Simulation summary

Crystal  Space group  Theory  Remark  Bulk modulus B [GPa]  measured
L12 TiAl3  Pm-3m  PBEsol  -  112  TiAl3 (tI8, I4/mmm): bulk modulus 105.6 GPa (polycrystal, average of single-crystal constants)
Cu  Fm-3m  PBEsol  doubtful  179  bulk modulus 140 GPa (fcc)
ordered In0.5AlGa0.5S3  R3  MACE-MPA-0 (machine-learned potential)  -  86  -
AlN3ScY  P3m1  LDA  -  215  -
rutile titanium dioxide  -  BLYP  -  198  bulk modulus 213 GPa (Hill average of measured elastic constants)
Mo2N3Zr  P6322  LDA  -  344  -
AlC2GeHf4  P-6m2  SevenNet-l3i5 (machine-learned potential)  -  138  -
CoGe2Ir  P21  MACE-MPA-0 (machine-learned potential)  -  123  -
ordered Mg0.5Zn0.5O  Pmn21  rigid-ion Morse (force field)  -  134  -
N2OTi2  Cmc21  MACE-MPA-0+D3(BJ) (machine-learned potential)  -  30  -
ordered Zr0.125Ti0.875Si  Pmmm  PET-OMAD-S (machine-learned potential)  -  130  -
Ba2OsGaO6  Fm-3m  PBEsol  not the ground state  170  -
ordered AlP0.25As0.75  Amm2  PBE  -  70  -
Al2NP  P3m1  PBE  -  111  -
Ti2NP  R-3m  PET-OMat-S (machine-learned potential)  -  191  -
AgAuCo2In8  P422  PET-OMat-S (machine-learned potential)  -  65  -